Crystal, Symmetry, System, Method, Remark, Result, expt.
Sc3Se2Si, C2/m, ordered C2/m structure, r2SCAN meta-GGA, -, volume 20.6 Å³ per atom, -
Mo5Ni4, I4/mmm, -2% [110] uniaxial strain, r2SCAN meta-GGA, -, lattice constant a 8.144 Å; lattice constant c 3.602 Å; density 9.936 g/cm³; mean distance to the nearest neighbour 2.568 Å; shortest distance from Ni to its first shell of neighbours 2.560 Å; longest distance from Ni to its first shell of neighbours 2.747 Å, -
Nb6Cu7, R-3m, on the lattice of Nb6Pt7, r2SCAN meta-GGA, -, density of states within about 0.4 eV of the Fermi level 0.905 states/eV per atom; spin polarisation near the Fermi level -8.72 %; largest spin moment on one atom 0.980 μB, -
Hg4S2SeTe, I-42m, -, HSE06 hybrid DFT, -, computed band gap 0.00 eV, -
AlRu2Ti, P4/mmm, -, BLYP, doubtful: it includes the strain energy of another functional's geometry, energy of formation -0.74 eV per atom, -
B1 CSi, -, -, DFT (PBEsol), -, density of states within about 0.2 eV of the Fermi level 0.150 states/eV per atom; mean Fermi velocity 4.826 10⁵ m/s; energy relative to the R3m structure 657.3 meV/atom, -
BaS6Ta2, C2/m, (100) in-plane biaxial strain of +1%, r2SCAN meta-GGA, -, computed smallest direct gap 1.594 eV, -
HfSSe7Sn3, Cm, -, HSE06 hybrid DFT, -, computed smallest direct gap 0.988 eV, -
Al2As3B3Sb2, Imm2, -, r2SCAN meta-GGA, -, lattice constant a 3.709 Å; lattice constant b 3.759 Å; lattice constant c 27.56 Å; density 4.795 g/cm³; mean distance to the nearest neighbour 2.248 Å; shortest distance from Al to its first shell of neighbours 2.411 Å, -
AgCMnSc2, P4/mmm, -, DFT-LDA, not the ground state; doubtful, volume 14.6 Å³ per atom, -
Ba3V2O8, R-3m, -, PET-OMAD-S (machine-learned potential), -, volume 15.6 Å³ per atom, volume = 15.79 Å³/atom (diffraction)
CHfNbS, P-3m1, -, r2SCAN-L, doubtful: it includes the strain energy of another functional's geometry, energy of formation -1.20 eV per atom, -
PdZnO2, R-3m, +1.8% shear strain between [1-100] and [0001], r2SCAN meta-GGA, -, mean distance to the nearest neighbour 1.953 Å; shortest distance from O to its first shell of neighbours 1.927 Å; longest distance from O to its first shell of neighbours 2.045 Å, -
Bi2ClO4Sm, P4/mmm, -, HSE06 hybrid DFT, -, net moment 0.62 μB per atom, -
BaFSe2Y, P4/mmm, -, DFT-LDA, -, volume 25.6 Å³ per atom, -
C3F6, P-1, -, mTASK, -, computed band gap 6.49 eV, -